DFT results

SC16 AlAs by PBEsol -> volumetric mass density 4.039 g/cm³, average distance from each atom to its closest neighbor 2.428 Å, lattice parameter a 6.946 Å, average nearest-neighbor distance at the 4-coordinate As site 2.485 Å [expt.: AlAs (F-43m): density = 3.73 g/cm³ (300 K)]
Ge₂SbBiTe₅ in P3m1, #156 by rev-vdW-DF2 -> volumetric mass density 6.702 g/cm³, average distance from each atom to its closest neighbor 3.017 Å, lattice parameter a 4.302 Å, unit cell dimension c 17.22 Å, average nearest-neighbor distance at the 6-coordinate Bi site 3.166 Å
HInO2 in Pa-3, started as Pa-3 by LDA -> volumetric mass density 6.679 g/cm³, average distance from each atom to its closest neighbor 1.450 Å, lattice parameter a 5.278 Å, minimum nearest-neighbour distance for In 2.178 Å [expt.: a = 5.315 Å (powder, X-ray diffraction); HInO2 (Pmn21): density = 6.25 g/cm³ (X-ray density)]
InGaTe₂ in I4cm, #108 by rev-vdW-DF2 -> volumetric mass density 6.066 g/cm³, average distance from each atom to its closest neighbor 2.857 Å, lattice parameter a 8.425 Å, unit cell dimension c 6.784 Å, minimum nearest-neighbour distance for Ga 2.679 Å
Ba₂HfSi₂O₈ in P4bm, #100 by LDA -> volumetric mass density 5.577 g/cm³, average distance from each atom to its closest neighbor 1.816 Å, lattice parameter a 8.680 Å, unit cell dimension c 5.038 Å, mean radius of the first coordination shell around the hafnium site 1.861 Å
IrRu in R3̄m, #166 by PBEsol -> volumetric mass density 17.77 g/cm³, average distance from each atom to its closest neighbor 2.685 Å, lattice parameter a 2.685 Å, unit cell dimension c 13.18 Å, average nearest-neighbor distance at the 12-coordinate Ru site 2.686 Å
Sn₅C₂Ge₃ in I4̄m2, #119 by PBEsol -> volumetric mass density 6.074 g/cm³, average distance from each atom to its closest neighbor 2.432 Å, lattice parameter a 4.018 Å, unit cell dimension c 28.30 Å, mean radius of the first coordination shell around the tin site 2.436 Å
vacancy-ordered double perovskite Cs₂SnCl₆ in Fm3̄m, #225 by PBEsol -> volumetric mass density 3.579 g/cm³, average distance from each atom to its closest neighbor 2.720 Å, lattice parameter a 10.35 Å, average nearest-neighbor distance at the 6-coordinate Sn site 2.451 Å [expt.: a = 10.382 Å]
Al2InGaO6 in P-6m2 by PBEsol -> volumetric mass density 5.113 g/cm³, average distance from each atom to its closest neighbor 1.973 Å, lattice parameter a 3.250 Å, unit cell dimension c 11.88 Å, average nearest-neighbor distance at the 6-coordinate Al site 2.068 Å
La2RuAlO6 in P4/mmm by PBE -> volumetric mass density 7.063 g/cm³, average distance from each atom to its closest neighbor 2.067 Å, lattice parameter a 5.539 Å, unit cell dimension c 3.846 Å, average nearest-neighbor distance at the 6-coordinate Ru site 1.997 Å
HfGeO₄ in P4̄m2, #115 by r2SCAN -> volumetric mass density 8.328 g/cm³, average distance from each atom to its closest neighbor 1.931 Å, lattice parameter a 3.414 Å, unit cell dimension c 5.391 Å, average nearest-neighbor distance at the 4-coordinate Ge site 1.902 Å
CsCl-type LuAu, (001) in-plane biaxial strain of +2% by r2SCAN -> volumetric mass density 14.11 g/cm³, average distance from each atom to its closest neighbor 3.054 Å, shortest Lu–neighbor distance in the first coordination shell 3.054 Å, largest Lu–ligand distance in the first coordination shell 3.054 Å
Nb2TeSe in P3m1 by rVV10 -> volumetric mass density 7.446 g/cm³, average distance from each atom to its closest neighbor 2.762 Å, lattice parameter a 3.443 Å, unit cell dimension c 25.57 Å, mean radius of the first coordination shell around the niobium site 2.772 Å
HfZrO₄ in P4/mmm, #123 by r2SCAN -> volumetric mass density 8.541 g/cm³, average distance from each atom to its closest neighbor 2.187 Å, lattice parameter a 3.580 Å, unit cell dimension c 5.063 Å, average nearest-neighbor distance at the 8-coordinate Zr site 2.200 Å
PbZnSe2 in R-3m by r2SCAN -> volumetric mass density 7.534 g/cm³, average distance from each atom to its closest neighbor 2.799 Å, lattice parameter a 4.026 Å, unit cell dimension c 20.28 Å, average nearest-neighbor distance at the 6-coordinate Zn site 2.715 Å
Tl₈WSSe₆ in P3m1, #156 by rVV10 -> volumetric mass density 7.768 g/cm³, average distance from each atom to its closest neighbor 2.772 Å, lattice parameter a 4.126 Å, unit cell dimension c 33.70 Å, mean radius of the first coordination shell around the thallium site 2.910 Å